Calculated properties

Co₄NiPt₃ [Cm, #8], lattice parameters set to Co₄PdPt₃ values
functional: DFT-r2SCAN
DOS within ~0.2 eV of E_F: 0.740 states/eV per atom
spin polarization around the Fermi energy: -63.58 %
maximum local spin moment: 2.117 μ_B

CrB-type molybdenum monoboride
functional: DFT-r2SCAN
unit-cell parameter a: 3.146 Å
cell parameter along the b axis: 8.496 Å
lattice parameter c: 3.083 Å
calculated density: 8.606 g/cc
avg. NN distance r_NN: 2.082 Å
min. B–1NN distance: 1.847 Å
observed: a = 3.142, b = 8.496, c = 3.072 Å (on the paper's own axes), density 8.4 g/cm³ (β)

BaFeGeO6 [P312]
functional: DFT-r2SCAN
cell volume per atom: 14 Å³ per atom

Co5Ni [Cmmm], -0.8% uniaxial strain along [100]
functional: HSEsol
magnetic moment per atom: 1.7 μB per atom

BaO₄Sr₃ [Cmmm, #65]
functional: HSE12
calculated E_gap: 4.6 eV

B₆Bi [R3̄m, #166]
functional: DFT-r2SCAN
cell volume per atom: 11 Å³ per atom

NbS (niobium(II) sulfide) [P6̄m2, #187], biaxial ε_∥ = +2.25%, (0001) plane
functional: DFT (LDA)
cell volume per atom: 15 Å³ per atom
observed: unstrained NbS (P-6m2): volume 15.55 Å³/atom (diffraction)

CoGaGe [Pnma, #62], biaxial ε_∥ = -0.75%, (001) plane
functional: BEEF-vdW
cell volume per atom: 15 Å³ per atom

Nb5Se4 [I4/m]
functional: GFN1-xTB (tight binding)
DOS within ~0.2 eV of E_F: 1.504 states/eV per atom

Au₃Ta₂ [I4/mmm, #139]
functional: r2SCAN-L
formation enthalpy: 0.0 eV atom⁻¹

C₁₆H₁₅ [P1̄, #2], 1.5 GPa
functional: non-SCC DFTB+LJ (tight binding)
calculated minimum vertical band gap: 0.699 eV

Sc5TiZn6 [Immm]
functional: MACE-MPA-0 (machine-learned potential)
frequency of the lowest Γ-point optical mode (negative values denote imaginary frequencies): 44.21 cm⁻¹

Ag2Al2S2TeSe [P1], P1 order with 58% unlike pairs
functional: DFT-r2SCAN
cell volume per atom: 24 Å³ per atom

Ba3SrSn2O8 [Amm2]
functional: DFT-r2SCAN
cell volume per atom: 16 Å³ per atom

NbPS₂Sr [P4/mmm, #123]
functional: SevenNet-l3i5 (machine-learned potential)
bulk modulus K: 84 GPa

Hf₃NSi₂ [P3̄m1, #164]
functional: DFT-r2SCAN
remark: doubtful: it relaxed to a cell whose proportions differ from the given one's by over 8%
formation enthalpy: -0.8 eV atom⁻¹

AsCuSe₄ [C2/m, #12], +5.4% [100]/[010] shear strain
functional: BEEF-vdW
DOS within ~0.2 eV of E_F: 0.532 states/eV per atom

TaSn2S4Se2 [P3m1]
functional: SevenNet-l3i5 (machine-learned potential)
remark: doubtful: it includes the strain energy of another functional's geometry
formation enthalpy: -0.3 eV atom⁻¹

MnO₆Pt₃ [Cmmm, #65]
functional: SOGGA
remark: not the ground state
DOS within ~0.2 eV of E_F: 0.220 states/eV per atom
spin polarization around the Fermi energy: -6.07 %
maximum local spin moment: 4.331 μ_B

BaSb3 [P21/c]
functional: DFT-PBEsol
polycrystalline transverse sound velocity: 1.310 km s⁻¹
Debye characteristic temperature from elastic data: 134.0 K

1T-PtS2 [P-3m1], +3% biaxial strain in the (10-10) plane
functional: GLLB-SC
hole effective mass (harmonic mean over directions): 0.581 m_e

Mg₂Pb₂Se₅Sn [I4mm, #107]
functional: DFT-r2SCAN
average electron effective mass: 0.16 m_e

Co2In2SnSb [R3m]
functional: DFT-r2SCAN
cell volume per atom: 19 Å³ per atom

CaCrCl6 [R-3]
functional: r2SCAN+SOC
DOS within ~0.2 eV of E_F: 0.569 states/eV per atom
maximum local spin moment: 2.564 μ_B
largest absolute orbital contribution to an atom's magnetic moment: 0.026 μ_B

C₄Hf₂ScV [P2/m, #10]
functional: SevenNet-0 (machine-learned potential)
cell volume per atom: 12 Å³ per atom

Sc4SiSe2S [Fmmm]
functional: r2SCAN+rVV10
DOS within ~0.4 eV of E_F: 0.379 states/eV per atom

GaMnNO [Pca2₁, #29]
functional: DFT-r2SCAN
remark: not the ground state
calculated E_gap: 0.5 eV

B₃InNP₃ [Pm, #6], lattice parameters set to GaB₃NP₃ values
functional: DFT-PBEsol
DOS within ~0.2 eV of E_F: 0.182 states/eV per atom

MgSeTe₃Zn₃ [P3m1, #156], lattice parameters set to MgCd₃SeTe₃ values
functional: PET-MAD-S 1.6 (machine-learned potential)
bulk modulus K: 22 GPa

Sb7O5F11 [C2], at 7.5 GPa
functional: DFT-PBEsol
unit-cell parameter a: 13.12 Å
cell parameter along the b axis: 5.134 Å
lattice parameter c: 8.759 Å
calculated density: 6.460 g/cc
avg. NN distance r_NN: 2.109 Å
min. O–1NN distance: 2.031 Å

HfSiO₄ (hafnium(IV) silicate) [P4̄m2, #115]
functional: DFT-PBEsol
hole effective mass (harmonic mean over directions): 3.420 m_e

Nb₂Ta [Fd3̄m, #227]
functional: DFT-PBEsol
calculated density: 11.23 g/cc
avg. NN distance r_NN: 2.830 Å
unit-cell parameter a: 7.570 Å
mean Nb-site bond distance (CN = 6): 2.676 Å